Task: estimate the BEEF-vdW result for cubic Nb₂VMo [Fm3̄m, no. 225].
Answer: lowest q = 0 optical phonon frequency ν_opt (minus sign if imaginary) 204.2 cm⁻¹

Q: What does HSE06 give for CaCu2Sn [R-3m] (on the lattice of CaPd2Sn)?
A: The near-Fermi-level density of states (DOS, window half-width ≈ 0.2 eV) is 0.161 states/eV per atom.

Q: What does evGW0@r²SCAN give for InSb2O4Br [P4/mmm]?
A: The computed electronic band gap is 1.98 eV.

Task: estimate the PET-MAD-S 1.6 (machine-learned potential) result for cubic KBaSb [F4̄3m, no. 216].
Answer: formation energy -1.01 eV/atom

Task: estimate the HSE06 result for InAl3P3Bi [P3m1] (at 4.5 GPa).
Answer: mean atomic volume 23.0 Å³ per atom

Task: estimate the LDA result for trigonal Bi₃Sb₂Te [P3̄m1, no. 164].
Answer: mean atomic volume 31.2 Å³ per atom

Q: What does r²SCAN give for monoclinic HfNb₂TaC₄ [P2/m, no. 10]?
A: The bulk resistivity at room temperature is 28.4 micro-ohm cm.

Q: What does SevenNet-0 (machine-learned potential) give for trigonal BeMn₃Te₄ [P3m1, no. 156] (on the lattice of BeCd3Te4)?
A: The lowest q = 0 optical phonon frequency ν_opt (minus sign if imaginary) is 33.57 cm⁻¹.

Task: estimate the PET-MAD-S 1.6+D3(BJ) (machine-learned potential) result for orthorhombic strontium orthogermanate (Sr₂GeO₄) [Ama2, no. 40].
Answer: mean atomic volume 15.3 Å³ per atom

Task: estimate the r²SCAN result for orthorhombic MnReGa₂Si₂ [Imma, no. 74] (remark: doubtful).
Answer: hole conductivity effective mass (directional harmonic mean) 0.564 m0

Q: What does DD-r²SCANH give for orthorhombic ordered Ga₀.₇₅Al₀.₂₅P₀.₂₅As₀.₇₅ [Pmm2, no. 25] (-1.5% uniaxial strain along [010])?
A: The computed lowest direct bandgap is 1.952 eV.

Task: estimate the r²SCAN+rVV10 result for trigonal ordered ZrSSe₀.₅Te₀.₅ [P3m1, no. 156] (on the lattice of Pt2S2SeTe) (remark: without LO-TO splitting).
Answer: maximum zone-center phonon frequency (no LO-TO splitting) 359 cm⁻¹

Task: estimate the PBEsol result for triclinic CaCd₂Al₂Se₆ [P1, no. 1].
Answer: computed lowest direct bandgap 1.695 eV

Q: What does r²SCAN give for orthorhombic ordered Cd₀.₄Hg₀.₆S₀.₆Se₀.₄ [Imm2, no. 44] (+2.4% biaxial strain in the (001) plane, other dimensions held)?
A: The average distance from each atom to its closest neighbor is 2.623 Å, the shortest Hg–neighbor distance in the first coordination shell is 2.613 Å and the first-shell Hg bond distance (max.) is 2.702 Å.

Q: What does PET-OMat-S (machine-learned potential) give for Nb2VCN2 [Cm]?
A: The bulk modulus B is 305 GPa.

Task: estimate the HSE06 result for chalcopyrite BeGeN₂ (+1.6% biaxial strain in the (100) plane).
Answer: computed electronic band gap 4.21 eV
Experimentally, unstrained BeGeN2 (Pmc21) has a band gap of 4.9 eV (powder, diffuse reflectance).

Task: estimate the LDA result for L12 HfPt₃ (-1.5% biaxial strain in the (001) plane).
Answer: lowest q = 0 optical phonon frequency ν_opt (minus sign if imaginary) 116.8 cm⁻¹

Q: What does HISS give for tetragonal ZrRhAl₂ [P4/mmm, no. 123]?
A: The near-Fermi-level density of states (DOS, window half-width ≈ 0.2 eV) is 0.473 states/eV per atom and the mean Fermi speed is 5.552 10⁵ m/s.

Task: estimate the optB86b-vdW result for orthorhombic RuZn₃ [Pmmm, no. 47].
Answer: near-Fermi-level density of states (DOS, window half-width ≈ 0.2 eV) 0.731 states/eV per atom and mean Fermi speed 3.905 10⁵ m/s

Task: estimate the rVV10 result for monoclinic SiGe₅P₆ [Cm, no. 8].
Answer: lowest q = 0 optical phonon frequency ν_opt (minus sign if imaginary) 74.12 cm⁻¹

Task: estimate the HSE12 result for cubic Nb₆IrAl [Pm3̄, no. 200].
Answer: computed electronic band gap 0.00 eV

Task: estimate the r²SCAN result for orthorhombic TiGa [Amm2, no. 38].
Answer: mean atomic volume 15.6 Å³ per atom

Q: What does PBE0 give for BaZrO3 [I4/mcm] (+4.5% shear strain between [110] and [001])?
A: The computed lowest direct bandgap is 5.284 eV.
Experiment gives unstrained BaZrO3 (cubic perovskite, Pm-3m) a smallest direct gap of 4.89 eV (UV-visible transmittance).

Q: What does LDA give for orthorhombic HgZn₂S₂Se [Imm2, no. 44]?
A: The effective mass of electrons is 0.08 m0.

Q: What does r²SCAN-L give for HfTa3Cr8 [P-4m2]?
A: The near-Fermi-level density of states (DOS, window half-width ≈ 0.4 eV) is 0.884 states/eV per atom.

Task: estimate the PET-OMat-S (machine-learned potential) result for cubic Hf₃InN [Pm3̄m, no. 221].
Answer: formation energy -0.76 eV/atom

Q: What does r²SCAN give for K2AcLaTe4 [P2/m]?
A: The ρ is 4.888 g/cm³, the average distance from each atom to its closest neighbor is 3.355 Å, the cell parameter a is 8.286 Å, the lattice constant b is 4.785 Å, the unit cell dimension c is 8.632 Å and the β (conventional cell) is 108.7 degrees.

Q: What does PBEsol give for HfTiPd2Cu2Al2 [P-4m2]?
A: The formation energy is -0.58 eV/atom.

Q: What does GAM give for orthorhombic ordered Hf₁.₅ZrTi₀.₅Sn [Fmmm, no. 69]?
A: The near-Fermi-level density of states (DOS, window half-width ≈ 0.4 eV) is 1.210 states/eV per atom and the energy relative to the composition-weighted average of Zr₅TiSn₂ and Hf₅TiSn₂ in their I4/mmm forms is -0.112 meV per atom.

Q: What does LDA give for SO2 [Aea2] (at 2 GPa) (remark: without LO-TO splitting)?
A: The maximum zone-center phonon frequency (no LO-TO splitting) is 1219 cm⁻¹.
In experiments on SO2 (Aea2) at ambient pressure, the highest zone-centre phonon is 1322 cm⁻¹ (infrared absorption).

Task: estimate the r²SCAN result for half-Heusler NbRuSb [F4̄3m, no. 216] (-3.6% biaxial strain in the (001) plane).
Answer: ρ 9.297 g/cm³, average distance from each atom to its closest neighbor 2.639 Å, shortest Ru–neighbor distance in the first coordination shell 2.639 Å, first-shell Ru bond distance (max.) 2.639 Å and strain perpendicular to the (001) plane 3.737 %

Task: estimate the PBEsol result for orthorhombic AgTlTe [Cmcm, no. 63].
Answer: ΔE (vs. Pnma phase) 9.72 meV per atom